At the PET-OMat-S (machine-learned potential) level, CuAuIn4 [P4/mmm] shows a GH of 22.54 GPa, a VRH Young's modulus of 59.27 GPa, a c11 of 82.26 GPa, a c12 of 35.05 GPa, a c13 of 40.64 GPa and a c33 of 83.27 GPa.
According to GGA-PBEsol, Na2AgI3 [Immm] has a GH of 9.86 GPa, a VRH Young's modulus of 25.94 GPa, an isotropic Poisson ratio (VRH) of 0.315, a longitudinal sound velocity vl (polycrystalline) of 2.745 km s⁻¹ and an aggregate shear-wave velocity VS of 1.426 km s⁻¹.
According to GGA-PBEsol, BaPb2SrO4 [Cmmm] has a GH of 43.95 GPa, a VRH Young's modulus of 113.8 GPa, a highest Γ-point phonon frequency of the simulation cell of 403.6 cm-1, an isotropic Poisson ratio (VRH) of 0.295, a longitudinal sound velocity vl (polycrystalline) of 4.310 km s⁻¹ and an aggregate shear-wave velocity VS of 2.324 km s⁻¹.
At the GGA-PBEsol level, CsBe4P2As [P4/mmm] shows a GH of 40.83 GPa, a VRH Young's modulus of 97.74 GPa, a c11 of 145.2 GPa, a c12 of 8.14 GPa and a c13 of 25.09 GPa.
At the PET-OMat-S (machine-learned potential) level, ScNiRh2B2 [Cccm] shows a GH of 105.0 GPa, a VRH Young's modulus of 269.8 GPa, a highest Γ-point phonon frequency of the simulation cell of 735.7 cm-1, an isotropic Poisson ratio (VRH) of 0.285, a longitudinal sound velocity vl (polycrystalline) of 6.776 km s⁻¹ and an aggregate shear-wave velocity VS of 3.716 km s⁻¹.
According to PET-OMAD-S (machine-learned potential), BaSr3S4 [P4/mmm] has a GH of 29.40 GPa, a VRH Young's modulus of 73.41 GPa, a c11 of 85.56 GPa, a c12 of 43.31 GPa, a c13 of 17.02 GPa and a c33 of 111.8 GPa.
At the SevenNet-0 (machine-learned potential) level, Ag3PdCu2Sn2 [Amm2] shows a GH of 13.84 GPa, a VRH Young's modulus of 39.59 GPa, an isotropic Poisson ratio (VRH) of 0.430, a longitudinal sound velocity vl (polycrystalline) of 3.436 km s⁻¹, an aggregate shear-wave velocity VS of 1.203 km s⁻¹ and a Debye temperature (elastic) of 157.6 K.
According to r²SCAN, MoNb [Fd-3m] has a GH of 70.80 GPa, a VRH Young's modulus of 192.4 GPa, a c11 of 388.3 GPa, a c12 of 147.1 GPa, a c44 of 48.81 GPa and an isotropic Poisson ratio (VRH) of 0.359.
At the PET-OMAD-S (machine-learned potential) level, Hf2O [P-3m1] shows a GH of 88.17 GPa, a VRH Young's modulus of 224.7 GPa, a c11 of 282.4 GPa, a c12 of 91.79 GPa, a c13 of 118.8 GPa and a c33 of 267.2 GPa.
At the PET-OMat-S (machine-learned potential) level, Cr2RuIr5 [I4/mmm] shows a GH of 193.8 GPa, a VRH Young's modulus of 476.5 GPa, a highest Γ-point phonon frequency of the simulation cell of 225.9 cm-1, an isotropic Poisson ratio (VRH) of 0.230, a longitudinal sound velocity vl (polycrystalline) of 5.619 km s⁻¹ and an aggregate shear-wave velocity VS of 3.330 km s⁻¹.
According to PET-OMat-S (machine-learned potential), TiV [P21/m] has a GH of 26.02 GPa, a VRH Young's modulus of 73.04 GPa, an isotropic Poisson ratio (VRH) of 0.403, a longitudinal sound velocity vl (polycrystalline) of 5.475 km s⁻¹, an aggregate shear-wave velocity VS of 2.203 km s⁻¹ and a Debye temperature (elastic) of 299.2 K. Experimentally, TiV (alloy, Im-3m) has a Debye temperature of 262 K (calorimetric, low-temperature specific heat).
According to EAM (force field), Mo2PtCo [Pmm2] has a GH of 22.76 GPa, a VRH Young's modulus of 64.94 GPa, an isotropic Poisson ratio (VRH) of 0.427, a longitudinal sound velocity vl (polycrystalline) of 3.775 km s⁻¹, an aggregate shear-wave velocity VS of 1.351 km s⁻¹ and a Debye temperature (elastic) of 185.9 K.